With TPSS, we obtain for Al₆CuRu₂ (C2/m) (+4.5% shear strain between [010] and [100]) a density of states N(E) averaged over approximately EF ± 0.2 eV of 0.201 states/eV per atom.
With AM05, we obtain for CdKI₂Br (P4/mmm) (remark: doubtful) a density of states N(E) averaged over approximately EF ± 0.2 eV of 0.032 states/eV per atom.
With DFT-r2SCAN, we obtain for MnP-type PtSi (-3.6% biaxial strain in the (001) plane) a density of states N(E) averaged over approximately EF ± 0.2 eV of 0.253 states/eV per atom, an energy relative to the unstrained structure of 37.39 meV atom⁻¹ and a mean in-plane normal stress in the tension-positive convention of -11.29 GPa.
Calculations on RuBiO₃ (R3c) (+4.5% shear strain between [0001] and [1-100]) with DFT-r2SCAN yield a density of states N(E) averaged over approximately EF ± 0.2 eV of 0.623 states/eV per atom, an energy relative to the unstrained structure of 6.513 meV atom⁻¹ and a τ of 3.817 GPa.
With DFT-PBEsol, we obtain for ordered Hf₀.₅Zr₀.₅N (P-3m1) (+0.75% uniaxial strain along [11-20]) a density of states N(E) averaged over approximately EF ± 0.2 eV of 0.275 states/eV per atom.
Calculations on RuAlLa₂O₆ (R-3) with rSCAN (remark: doubtful: the average over energy may be far from the value at the Fermi level itself, and can even change the other way) yield a density of states N(E) averaged over approximately EF ± 0.2 eV of 0.447 states/eV per atom.
With DFT-PBE, we obtain for TiBaSe₃ (Pm) (on the lattice of BaTiS3) (remark: doubtful) a density of states N(E) averaged over approximately EF ± 0.2 eV of 0.214 states/eV per atom.
With DFT-PBEsol, we obtain for HfWTi2Si4 (Pm) (+1.5% biaxial strain in the (001) plane) a density of states N(E) averaged over approximately EF ± 0.2 eV of 0.574 states/eV per atom, an energy relative to the unstrained structure of 6.009 meV atom⁻¹ and a mean in-plane normal stress in the tension-positive convention of 4.302 GPa.
With PW91, we obtain for B2 InSb a density of states N(E) averaged over approximately EF ± 0.2 eV of 0.579 states/eV per atom.
With DFT-PBE, we obtain for ScAuSTe (R3m) (remark: doubtful) a density of states N(E) averaged over approximately EF ± 0.2 eV of 0.042 states/eV per atom.
Calculations on ordered MnSe₀.₅Te₀.₅ (P-4m2) with DFT-PBEsol (remark: not the ground state; doubtful) yield a density of states N(E) averaged over approximately EF ± 0.2 eV of 0.538 states/eV per atom and a spin polarization ratio near the Fermi energy of -36.86 %.
Calculations on B1 LaP with PW91+SOC (remark: doubtful) yield a density of states N(E) averaged over approximately EF ± 0.2 eV of 0.085 states/eV per atom.
Calculations on NiCoMoSi₃ (R3m) (+1.6% biaxial strain in the (0001) plane) with DFT-r2SCAN yield a density of states N(E) averaged over approximately EF ± 0.2 eV of 0.752 states/eV per atom.
With DFT-PBE, we obtain for TiW (Cmmm) (-1% biaxial strain in the (001) plane) a density of states N(E) averaged over approximately EF ± 0.2 eV of 1.373 states/eV per atom and a Fermi velocity averaged over the Fermi surface of 4.161 10⁵ m/s.
Calculations on stannite Cu2MnSnS4 (I-42m) with RPBE yield a density of states N(E) averaged over approximately EF ± 0.2 eV of 0.130 states/eV per atom, a spin polarization ratio near the Fermi energy of 19.06 % and a highest spin moment of any atom of 3.957 μ_B. Measurements on it find an ordered moment of 4.28 μB (for Mn, at 2 K, by neutron diffraction, on a single crystal).
Calculations on SbB₃N₄ (Pmm2) (on the lattice of AlB3N4) with DFT (LDA) yield a density of states N(E) averaged over approximately EF ± 0.2 eV of 0.302 states/eV per atom.
Calculations on ordered InTe₀.₅Se₀.₂₅S₀.₂₅ (I-4m2) (+4.5% biaxial strain in the (001) plane) with DFT-PBEsol yield a density of states N(E) averaged over approximately EF ± 0.2 eV of 0.407 states/eV per atom and a mean in-plane normal stress in the tension-positive convention of 3.042 GPa.
With optB88-vdW, we obtain for Ca2MoFeSi2 (P-4m2) a density of states N(E) averaged over approximately EF ± 0.2 eV of 0.674 states/eV per atom, a spin polarization ratio near the Fermi energy of 24.35 % and a highest spin moment of any atom of 2.054 μ_B.
With DFT-PBE, we obtain for Sn₂Hg₂Mn (Fmmm) a density of states N(E) averaged over approximately EF ± 0.2 eV of 0.366 states/eV per atom, a spin polarization ratio near the Fermi energy of 49.70 % and a highest spin moment of any atom of 1.140 μ_B.
Calculations on L12 Fe3Pt (Pm-3m) (+2% biaxial strain in the (001) plane, other dimensions held) with DFT-PBE yield a density of states N(E) averaged over approximately EF ± 0.2 eV of 1.094 states/eV per atom, a Fermi velocity averaged over the Fermi surface of 2.803 10⁵ m/s, a spin polarization ratio near the Fermi energy of -72.67 %, a highest spin moment of any atom of 2.755 μ_B and a mean in-plane normal stress in the tension-positive convention of 6.633 GPa. Experimentally, unstrained Fe3Pt (Pm-3m) has an ordered moment of 2.7 μB (for Fe).
Calculations on GaInNAs (R3m) with DFT-r2SCAN yield a density of states N(E) averaged over approximately EF ± 0.2 eV of 0.093 states/eV per atom.
Calculations on TiLaO₂S (P4/mmm) (at 8 GPa) with DFT-PBE yield a density of states N(E) averaged over approximately EF ± 0.2 eV of 0.364 states/eV per atom.
With DFT-r2SCAN, we obtain for Al₂Ni₂Co (Imm2) a density of states N(E) averaged over approximately EF ± 0.2 eV of 0.878 states/eV per atom.
With DFT-PBE, we obtain for Ge₃C (P3m1) a density of states N(E) averaged over approximately EF ± 0.2 eV of 0.277 states/eV per atom.
Calculations on Co2HfSi2 (I4/mmm) (at 16 GPa) with DFT-r2SCAN yield a density of states N(E) averaged over approximately EF ± 0.2 eV of 0.383 states/eV per atom.
With DFT-r2SCAN, we obtain for a 2D sheet of NiPS₃ (remark: doubtful) a density of states N(E) averaged over approximately EF ± 0.2 eV of 0.614 states/eV per atom.
Calculations on Ge-IV with WC yield a density of states N(E) averaged over approximately EF ± 0.2 eV of 0.206 states/eV per atom.
With DFT (LDA), we obtain for VTi₂NbSi₄ (Pmm2) (remark: doubtful: the k-mesh, or the interpolation on it, may be too coarse) a density of states N(E) averaged over approximately EF ± 0.2 eV of 0.616 states/eV per atom.
With r2SCAN+rVV10, we obtain for NiRuGeSi (P2₁/m) a density of states N(E) averaged over approximately EF ± 0.2 eV of 0.306 states/eV per atom.
With optB88-vdW, we obtain for HfSeTe (P3m1) a density of states N(E) averaged over approximately EF ± 0.2 eV of 0.197 states/eV per atom.
With DFT (LDA), we obtain for CsCl-type AlNi (-0.8% biaxial strain in the (111) plane) a density of states N(E) averaged over approximately EF ± 0.2 eV of 0.389 states/eV per atom, a Fermi velocity averaged over the Fermi surface of 7.664 10⁵ m/s, an energy relative to the unstrained structure of 1.978 meV atom⁻¹ and a mean in-plane normal stress in the tension-positive convention of -3.344 GPa.
With DFT (LDA), we obtain for tetragonal YC₂ (+3% biaxial strain in the (100) plane, other dimensions held) a density of states N(E) averaged over approximately EF ± 0.2 eV of 0.282 states/eV per atom and a Fermi velocity averaged over the Fermi surface of 8.812 10⁵ m/s.